Formula	Space group	Case	lab value	Method	Remark	Result
Ca2PdCd(010) surface	Amm2, orthorhombic	8.3 Å film	-	revPBE	doubtful: it includes the strain energy of another functional's geometry	E_surf 0.54 J m⁻²
3R-WS2	R3m, rhombohedral	-	volume = 17.74 Å³/atom (diffraction)	r2SCAN+D3(BJ)	-	atomic volume 18.0 Å3/atom
CaZnF4(001) surface	I41/a, tetragonal	5.6 Å film	-	DFT-LDA	-	calculated direct band gap 4.916 eV
Sb4Se3Te3(010) surface	C2/m, monoclinic	6.2 Å film	-	PBEsol+D3	-	VBM depth below vacuum 4.66 eV
1T-SnSe2	-	Ga_Sn, 1 in 9	-	PBEsol+D3(BJ)	doubtful: the moment doesn't fit the electron count, so bands are partly filled on this k-mesh	net μ_spin per cell 0.653 μ_B; maximum atom-resolved spin moment 0.049 μ_B
Al4B4N4Sb3As	P-6m2, hexagonal	-	-	PBE+D3(BJ)	-	E_form 0.23 eV/atom
rock-salt TlBr	Fm-3m	(001) surface, 10.2 Å film	-	GGA-PBE	-	E_surf 0.07 J m⁻²
Ge9Sn	Cm, monoclinic	-	-	PET-OMat-S (machine-learned potential)	-	atomic volume 25.2 Å3/atom
WGeSi	Cm, monoclinic	Bi_Ge (next to 1 Ge, 4 Si and 5 W), 11.1% Bi	-	GGA-PBE	-	lattice parameter a 12.89 Å; unit cell dimension b 3.309 Å; c lattice constant 8.192 Å; mean distance between the dopant and its 10 nearest neighbours 2.807 Å; lattice volume change on a per-atom basis 3.187 %
TaMoC2(11-20) surface	P-6m2, hexagonal	7.3 Å film	-	DFT-LDA	-	calculated electronic band gap 0.00 eV
Ta6C2N	P312, trigonal	V_C[0] (site 1 of 2), 27-atom cell	-	GGA-PBE	-	average DOS within approximately ±0.4 eV of the Fermi level 0.428 states/eV per atom
K3Mg2CdF9	P-3m1, trigonal	-	-	GGA-PBEsol	-	E_form -2.99 eV/atom
PdNiZn2(110) surface	Pmmm, orthorhombic	6.5 Å film	-	GGA-PBE	-	average DOS within approximately ±0.2 eV of the Fermi level 0.391 states/eV per atom
FeCoNi(100) surface	Imm2, orthorhombic	4.9 Å film	-	RPBE	-	total magnetic moment per atom 1.80 μB per atom
PbSi3Ge2Sn2	Fmm2, orthorhombic	-	-	GGA-PBEsol	-	E_form 0.16 eV/atom
TaNb2C3	P-3m1	Sb substituting for Nb, 1 in 8	-	GGA-PBEsol	-	lattice parameter a 3.176 Å; c lattice constant 7.711 Å; mean distance between the dopant and its 6 nearest neighbours 2.261 Å; lattice volume change on a per-atom basis 2.112 %